DFT results

We ran LDA on ScMn2BiO6 [R3] (-2.4% biaxial strain in (0001), no Poisson relaxation) and found that its maximum atom-resolved spin moment is 4.208 μ_B.
When Pt5Nd [P6/mmm] (+2% axial strain in the [0001] direction) is calculated with GGA-PBE, the V/N is 18.9 Å^3/atom. In the lab, unstrained Pt5Nd (P6/mmm) shows a volume of 18.12 Å³/atom (diffraction).
When ordered Ta0.5Nb0.5N [P-6m2] is calculated with GGA-PBE, the V/N is 10.9 Å^3/atom.
We ran LDA on CdZnSnO4 [Imma] (-1.5% uniaxial strain along [100]) and found that its V/N is 12.4 Å^3/atom.
When TiCoGe2 [P4/mmm] is calculated with MACE-MPA-0 (machine-learned potential), the lowest ω_opt(Γ) (< 0 if imaginary) is 89.13 1/cm.
We ran rev-vdW-DF2 on Pt3TiSe8 [C2/m] (+2.4% biaxial strain in (100), no Poisson relaxation) and found that its density of states within about 0.4 eV of the Fermi energy is 0.353 states/eV per atom, its E_strain is 13.09 meV/atom and its mean in-plane stress σ∥ (positive = tensile) is 3.970 GPa.
When TaLiO3 [Cmcm] is calculated with SevenNet-0 (machine-learned potential), the V/N is 14.6 Å^3/atom. Experiment gives TaLiO3 (R3c) a volume of 10.56 Å³/atom (diffraction).
When ordered WS0.5Se1.5 [P3m1] (-0.75% axial strain in the [1-100] direction) is calculated with PET-MAD-S 1.6+D3(BJ) (machine-learned potential), the V/N is 19.9 Å^3/atom.
When Pb2SbNbO6 [Pmm2] is calculated with MACE-MPA-0 (machine-learned potential), the ΔHf is -1.68 eV per atom.
When HgLi3 [Fm-3m] is calculated with GGA-PBEsol, the elastic constant C44 is 24.16 GPa and the ν_VRH is 0.335.
We ran PBE+D3(BJ) on NbMo2ReS8 [P-6m2] (-2.25% biaxial strain in the (0001) plane) and found that its lattice strain perpendicular to the (0001) planes is 0.895 %.
We ran PBEsol+SOC on Rh3Mo [Pm-3m] and found that its density of states within about 0.2 eV of the Fermi energy is 0.927 states/eV per atom and its mean Fermi velocity ⟨vF⟩ is 3.846 10⁵ m/s.
When ordered Hf0.25Zr0.75Si [Pmmn] is calculated with optB88-vdW, the density of states within about 0.4 eV of the Fermi energy is 0.458 states/eV per atom.
When CdI2-type VTe2 (cell parameters taken from PtTe2) is calculated with LDA, the total magnetic moment per atom is 0.51 μB/atom.
When NbTaO5 [I4mm] is calculated with HSE06@PBE, the calculated smallest valence-to-conduction band gap at the same k-point is 3.150 eV.
When CrN [I4/mmm] (-2.4% biaxial strain in the (001) plane) is calculated with MACE-MPA-0 (machine-learned potential), the V/N is 8.3 Å^3/atom. Experimentally, unstrained CrN (Fm-3m) has a volume of 8.92 Å³/atom (diffraction).
When LiNi3Cu3Sn [Amm2] (-2.4% biaxial strain in the (100) plane, other dimensions held) is calculated with SevenNet-0 (machine-learned potential), the E_strain is 14.45 meV/atom and the mean in-plane stress σ∥ (positive = tensile) is -8.431 GPa.
When ordered Zn2Ge0.5Si0.5O4 [I-4] (+2% axial strain in the [110] direction) is calculated with r²SCAN, the V/N is 11.7 Å^3/atom.
We ran MACE-MPA-0 (machine-learned potential) on cristobalite-type BPO4 [I-4] (-1% uniaxial strain along [110]) and found that its V/N is 11.0 Å^3/atom. Measurements on unstrained BPO4 (I-4) find a volume of 10.38 Å³/atom (diffraction).
When PdPt5Ge2Si [Amm2] is calculated with LDA, the density of states within about 0.2 eV of the Fermi energy is 0.231 states/eV per atom.
When h-MgO ((11-20)-plane biaxial strain: -2.4%) is calculated with rigid-ion Morse (force field) (remark: without LO-TO splitting), the maximum zone-center phonon frequency (no LO-TO splitting) is 652 1/cm. Experimentally, unstrained MgO (rocksalt, Fm-3m) has a highest zone-centre phonon of 396.5 cm⁻¹ (single crystal, 295 K, infrared reflectance).
When Au4Fe6K [Fddd] is calculated with GGA-PBE, the V/N is 17.9 Å^3/atom.
When ordered Sn0.5Ge0.5 [Imm2] ((010)-plane biaxial strain: -1%) is calculated with r²SCAN, the a-axis lattice constant is 4.278 angstrom, the lattice parameter b is 4.368 angstrom, the cell parameter along the c axis is 30.47 angstrom, the crystallographic density Dx is 5.580 g cm⁻³, the mean NN distance is 2.608 angstrom and the shortest Ge nearest-neighbour distance is 2.524 angstrom.
When AlNbSe2Te2 [P-6m2] is calculated with r2SCAN+D3(BJ), the crystallographic density Dx is 6.149 g cm⁻³, the mean NN distance is 2.684 angstrom, the a-axis lattice constant is 3.642 angstrom, the cell parameter along the c axis is 12.53 angstrom and the mean Al-site bond distance (CN = 6) is 2.578 angstrom.
When vacancy-ordered double perovskite ZrRb2Cl6 is calculated with HSE06@PBE, the calculated smallest valence-to-conduction band gap at the same k-point is 5.325 eV.
We ran GW (G0W0@PBE) on Pb3SnO4 [I4mm] ((001)-plane biaxial strain: -2.4%) and found that its calculated smallest valence-to-conduction band gap at the same k-point is 2.204 eV.
When rhombohedral BiFeO3 [R3c] (at 5 GPa) is calculated with GGA-PBE (remark: doubtful), the conduction-band effective mass is 5.03 m₀.
When Si3N4 [P31c] (cell parameters taken from Ge3N4) is calculated with RPBE, the direction-averaged hole mass mh (harmonic mean) is 1.473 m₀.
We ran GGA-PBE on Ag2Na3F5 [Immm] (+2% axial strain in the [001] direction) and found that its V/N is 14.4 Å^3/atom.
When CoPdOSe [R3m] (-0.75% axial strain in the [0001] direction) is calculated with GGA-PBEsol, the V/N is 13.7 Å^3/atom.
When ordered CdSe0.5Te0.5 [P3m1] (+3% biaxial strain in (0001), no Poisson relaxation) is calculated with r²SCAN, the E_strain is 15.88 meV/atom and the mean in-plane stress σ∥ (positive = tensile) is 2.696 GPa.
When wurtzite LiF is calculated with SevenNet-0 (machine-learned potential), the ΔHf is -2.91 eV per atom. Experiment gives LiF (rock salt, Fm-3m) a formation enthalpy of -146 kcal/mol.